| Formula | Symmetry | Functional | Result | lab value |
|---|---|---|---|---|
| Au$_2$SrSe$_2$ | I4$_1$/amd | HSE06 hybrid DFT | theoretical least direct gap 2.50 eV | - |
| CaIn2C2 | P-3m1 | r2SCAN meta-GGA | theoretical least direct gap 0.53 eV | - |
| Zn$_2$MgTe$_3$ | Cc | HSE06 hybrid DFT | theoretical least direct gap 2.48 eV; density 4.87 g/cm³; energy above competing phases 11 meV/atom | - |
| Mg$_2$Rb$_2$S$_3$ | C2/m | HSE06 hybrid DFT | theoretical least direct gap 3.38 eV | - |
| In$_2$SrP$_2$ | P6$_3$/mmc | r²SCAN+rVV10 | theoretical least direct gap 0.79 eV | - |
| AsSe2 | C2 | r2SCAN meta-GGA | theoretical least direct gap 1.67 eV | - |
| Ag3MoO3F3 | R3 | HSE06 hybrid DFT | theoretical least direct gap 3.64 eV | - |
| TlSe-type InTlS$_2$ | I4/mcm | r2SCAN meta-GGA | theoretical least direct gap 1.24 eV | InTlS2 (monoclinic layered, C2/c): smallest direct gap 2.28 eV (300 K, optical measurements) |
| Sr$_2$AsF | Pmmn | HSE06 hybrid DFT | theoretical least direct gap 1.31 eV | - |
| PdNa$_2$H$_4$ | I4/mmm | r²SCANh | theoretical least direct gap 3.37 eV; density 2.87 g/cm³; energy above competing phases -33 meV/atom | - |
| K4SeI2 | Cmce | r²SCAN+rVV10 | theoretical least direct gap 1.92 eV | - |
| Ca$_2$SrO$_3$ | Immm | HSE06 hybrid DFT | theoretical least direct gap 5.16 eV | - |
| zircon-type CeSiO$_4$ | - | HSE06 hybrid DFT | theoretical least direct gap 3.39 eV; density 5.14 g/cm³; energy above competing phases 23 meV/atom | - |
| InPS$_4$ | I-4 | HSE06 hybrid DFT | theoretical least direct gap 3.68 eV; density 2.98 g/cm³; energy above competing phases -16 meV/atom | band gap 3.44 eV, density 3.16 g/cm³ (tetragonal) |
| Ga$_2$Sr$_2$O$_5$ | Pbca | HSE06 hybrid DFT | theoretical least direct gap 4.82 eV | - |
| CrZnF$_5$ | C2/c | r²SCAN+U | theoretical least direct gap 3.65 eV | - |
| AlInO$_3$ | P6$_3$/mmc | HSE06 hybrid DFT | theoretical least direct gap 4.44 eV; density 5.83 g/cm³; energy above competing phases 36 meV/atom | - |
| LaNaO$_2$ | I4$_1$/amd | HSE06 hybrid DFT | theoretical least direct gap 4.62 eV | - |
| Al$_5$Sb$_3$Te$_3$ | Pmm2 | HSE06 hybrid DFT | theoretical least direct gap 1.59 eV | - |
| CaAl$_4$Si$_2$O$_{12}$H$_2$ | Cc | HSE06 hybrid DFT | theoretical least direct gap 6.73 eV | - |
| chalcopyrite CdGeP2 | I-42d | HSE06 hybrid DFT | theoretical least direct gap 1.68 eV; density 4.56 g/cm³; energy above competing phases -13 meV/atom | band gap 1.7 eV (single crystal, absorption edge and electroreflectance), density 4.48 g/cm³ (chalcopyrite) |
| Gd2Mo3O12 | Pba2 | r²SCAN+U | theoretical least direct gap 4.07 eV | - |
| SnZnAg$_2$Te$_4$ | I-4 | HSE06 hybrid DFT | theoretical least direct gap 0.88 eV | - |
| ZnGeAsP | I2$_1$2$_1$2$_1$ | HSE06 hybrid DFT | theoretical least direct gap 1.76 eV | - |